Calculated properties

Q: What does GFN1-xTB (tight binding) give for ordered Sn0.125Ge0.625Si0.25 (Cmm2, no. 35)?
A: The average volume per atom is 24.6 A^3/atom.

Task: estimate the r2SCAN result for MgNi2O3 (C2/m, no. 12) (remark: doubtful).
Answer: conduction-band effective mass 1.64 m₀

Q: What does r2SCAN give for monoclinic barium bismuthate (C2/m, no. 12) (+1% (001) biaxial strain)?
A: The lattice parameter a is 10.75 Å, the b lattice parameter is 6.213 Å, the lattice parameter c is 6.192 Å, the ρ is 7.816 g/cm^3, the average nearest-neighbor distance ⟨dNN⟩ is 2.263 Å and the shortest O–neighbor distance in the first coordination shell is 2.132 Å.
In the lab, BaBiO3 (perovskite, C2/m) shows a = 4.354 Å (pseudo-cubic cell parameter of monoclinic crystal, powder x-ray diffraction, on the paper's own axes). In the lab, unstrained BaBiO3 (orthorhombic) shows a density of 7.88 g/cm³.

Q: What does PBEsol give for Ta (Im-3m)?
A: The electron-phonon coupling strength λ is 0.949 and the electron mean free path (EMFP) at 300 K is 3.647 nm.
When Ta (Im-3m) is measured, the electron–phonon coupling constant is 0.65 (empirical value).

Q: What does r2SCAN give for CdAlAsSe (R3m, no. 160)?
A: The computed band gap is 1.61 eV.

Q: What does PET-OMAD-S (machine-learned potential) give for Cu3AsS4 (P-43m, no. 215) (+0.8% (001) biaxial strain)?
A: The average volume per atom is 17.9 A^3/atom.
Experiment gives unstrained Cu3AsS4 (Pmn21) a volume of 18.27 Å³/atom (diffraction).

Task: estimate the HSE06 result for MgNiO2 (Pmmm, no. 47) (uniaxial strain ε = -3% along [001]).
Answer: largest normal-mode wavenumber at the simulation cell's Brillouin-zone center 608.9 1/cm, max. atomic spin moment ms 1.681 μ_B, strain-induced change in total energy 8.956 meV/atom and σ (uniaxial, tension positive) -11.01 GPa

Q: What does HSEsol give for Cu4PtAl5 (P4/mmm, no. 123) (with the lattice vectors of Ir4PtAl5)?
A: The D(E) averaged from about 0.2 eV below to about 0.2 eV above EF is 0.233 states/eV per atom.